## phenacite (Be2SiO4)
r2SCAN, Reuss's bound at 300 K results
incompressibility: 183 GPa
observed: bulk modulus 212.8 GPa (isotropic average of measured elastic constants)

## FeSiO3 orthopyroxene
PBE0 results
calculated band-gap energy: 4.05 eV

## celestine (SrSO4) (Pnma)
optB86b-vdW results
enthalpy of formation: -2.36 eV per atom
observed: formation enthalpy -1450 kJ/mol (at 298 K)

## chalcopyrite ZnSiAs2
GGA-PBE results
optical dielectric constant: 13.2
observed: electronic permittivity 10.475 (along c)

## Ni3Sn-type Sc3In
LDA results
spin magnetic moment of Sc: 0.20 μ_B
observed: ordered moment 0.051 μB (for Sc, magnetisation)

## srebrodolskite (Ca2Fe2O5)
vdW-DF-cx results
spin magnetic moment of Fe: 3.43 μ_B
observed: ordered moment 4.5 μB (for Fe, 4.2 K)

## skutterudite LaRu4P12
revPBE+D3 results
net spin moment: 0.00 μ_B/atom

## monoclinic Mg7Si4O14(OH)2 (C2, #5)
vdW-DF-cx results
incompressibility: 137 GPa
observed: Mg1.75SiH0.5O4 (alloy, hydrous wadsleyite, Imma): bulk modulus 153 GPa (single crystal, isothermal, K' fixed at 4, high-pressure X-ray diffraction)